DFT results

orthorhombic CaPtGeSi₂ [Fmm2, #42] by HISS => density of states within about 0.4 eV of the Fermi level 0.221 states/eV per atom
monoclinic Al₆SbAs₅ [Cm, #8] by r2SCAN => mean distance from Al to its 4 nearest neighbours 2.536 Å
cubic Rb₃SeO₄H [P4̄3m, #215] by r²SCAN+D4 => lowest optical phonon at the zone centre (negative if imaginary) 30.06 cm⁻¹, mean electronic relative permittivity 2.429, long-wavelength refractive index (mean over directions) 1.558, birefringence (extraordinary less ordinary index) 0.000
CuAl2AsS2 [I-4m2] by r²SCAN+D3(BJ)+SOC => calculated band gap 1.3 eV
triclinic Cd₈S₂Te₅Se [P1, #1] by HISS => volume 31 Å³ per atom
Na2TlPO4 [I-42m] by r2SCAN => formation energy -2.2 eV per atom
hexagonal ScHf₃Ta₂ [P6̄2m, #189] by r2SCAN => resistivity times mean free path, ρλ (along c) 13.59 10⁻¹⁶ Ω m²
cubic TiNiCuAl [F4̄3m, #216], under 12 GPa by SCAN => calculated band gap 0.0 eV
orthorhombic Y₂Rh₂Sb [Immm, #71] by r²SCAN+SOC => volume 21 Å³ per atom
trigonal Y₂SSeH₂ [P3̄m1, #164] by QSGW => calculated band gap 3.3 eV
tetragonal TiZrW₂Si₂ [I4mm, #107] by N12 => calculated band gap 0.0 eV
In3AlS6 [Cm], at 2 GPa by HSE06+D3 => volume 21 Å³ per atom
Pb4CGe3 [P-4m2] by r2SCAN (remark: without LO-TO splitting) => highest zone-center phonon 382 cm⁻¹
orthorhombic RuAl₂ [Fddd, #70], uniaxially strained by +1.5% along [010] by evGW0@r²SCAN => calculated band gap 1.1 eV; vs experiment: unstrained RuAl2 (Fddd): band gap 0.3 eV (polycrystal, 95% dense, Arrhenius fit of resistivity above 500 K)
monoclinic CsNa₂SbSeS₃ [Cm, #8] by DD-PBE0 => calculated band gap 4.1 eV
hexagonal TaPdS₂ [P6̄m2, #187] by HSE06 (remark: without LO-TO splitting) => highest zone-center phonon 488 cm⁻¹
monoclinic Li₂CdSnSe₂Te₂ [C2, #5], keeping the Li₂CdGeSe₂Te₂ lattice by r2SCAN => lowest optical phonon at the zone centre (negative if imaginary) 42.82 cm⁻¹, mean electronic relative permittivity 6.522, long-wavelength refractive index (mean over directions) 2.554
Sb2Se2Te [R-3m] by r²SCAN+rVV10 => formation energy -0.2 eV per atom
monoclinic Ta₂Nb₂AsP₃ [Cm, #8] by AM05 (remark: doubtful: it includes the strain energy of another functional's geometry) => energy of mixing from Nb4AsP3 and Ta4AsP3 in the Cm structure 0.225 meV/atom
trigonal HgCd₂SSe₂ [P3m1, #156], keeping the HgZn₂SSe₂ lattice by r2SCAN => mean distance to the nearest neighbour 2.468 Å, mean distance from the Cd site to its 4 nearest neighbours 2.470 Å
tetragonal TiAgZnGa [P4mm, #99] by GAM => density of states within about 0.2 eV of the Fermi level 0.501 states/eV per atom, mean Fermi velocity 4.008 10⁵ m/s
GaN, uniaxial [11̄00] strain of +2.4%, laterally clamped by r2SCAN => energy relative to the unstrained cell 6.899 meV/atom, uniaxial stress, positive in tension 8.251 GPa
NiAs-type MgO by HSE06 => calculated smallest direct gap 6.250 eV; vs experiment: MgO (Fm-3m): band gap 7.83 eV
Sr3Zn4 [Immm] by HSE06 => bulk modulus 26 GPa